{"formula": "GaN", "sg": "P63/mmc", "xc": "hybrid DFT (HSE06)", "theoretical minimum direct band gap [eV]": 3.023, "experimental value": "GaN (P63mc): band gap 3.4 eV (bulk)"}
{"formula": "ZrHfO4", "sg": "I41/a", "xc": "GW (G₀W₀@PBE)", "theoretical minimum direct band gap [eV]": 5.886}
{"formula": "YTaO4", "sg": "P2_1, No. 4", "case": "-0.5% biaxial strain parallel to (010)", "xc": "DFT-PBE", "theoretical minimum direct band gap [eV]": 3.319, "experimental value": "unstrained YTaO4 (C2/c): optical gap 5.0 eV (single crystal, absorption edge from Tauc plots of polarized transmittance)"}
{"formula": "MgZnSe2", "sg": "R3m, No. 160", "xc": "HSE06@PBE", "theoretical minimum direct band gap [eV]": 2.473}
{"formula": "Zr6SiGeO16", "sg": "C2, No. 5", "xc": "DFT-PBE", "theoretical minimum direct band gap [eV]": 4.126}
{"formula": "cubic perovskite CaHfO3", "xc": "GW (G₀W₀@LDA)", "theoretical minimum direct band gap [eV]": 5.678}
{"formula": "Mg2Zn2S3Se", "sg": "P3m1, No. 156", "case": "lattice fixed to that of Cd2Zn2S3Se", "xc": "DFT (LDA)", "theoretical minimum direct band gap [eV]": 1.473}
{"formula": "Sn2S3Se", "case": "two-dimensional crystal", "xc": "DFT-PBE", "theoretical minimum direct band gap [eV]": 1.178}